Simulation summary

RuCo2Ni3Al6 (Pmm2) by BLYP => magnetic moment per atom 0.07 μB/atom
CaSe$_{2}$O$_{5}$ (C2/c, monoclinic), neutral point defect Cu$_{\mathrm{i}}$, 32-atom cell by DFT-HSE06 => largest atomic shift in the host crystal 1.260 Å
InAl$_{3}$PAs$_{3}$ (Pmm2, orthorhombic), point defect Mg$_{\mathrm{In}}$, 1 in 4 by DFT-HSE06 => substitution energy 0.39 eV
Sn3AsTe2 (C2/m), (001) surface, 19.7 Å film by DFT-r2SCAN => E$_{vac}$ − E$_{F}$ 4.68 eV
Y$_{2}$C(11$\bar{2}$0) surface (P$\bar{3}$m1, trigonal), 8.9 Å film by MS-B86bl => E$_{vac}$ − E$_{F}$ 2.74 eV [experiment: Y2C (R-3m): work function 2.9 eV (polycrystal, photoelectron spectroscopy)]
La$_{2}$Cu$_{2}$GeSn (P$\bar{6}$m2, hexagonal), neutral point defect Ge$_{\mathrm{Sn}}$, 24-atom cell, from the pure elements by DFT-PBEsol => formation energy E$_{f}$ -0.24 eV
PdNiGe2 (P21/m), Ga substituting for Ge (8-fold site), 12.5% Ga by DFT-r2SCAN => DOS within ~0.4 eV of E$_{F}$ 0.301 states/eV per atom
Sc$_{2}$Au$_{2}$Zn$_{3}$(100) surface (C2/m, monoclinic), 8.8 Å film by DFT-HSE06 => E$_{vac}$ − E$_{F}$ 3.67 eV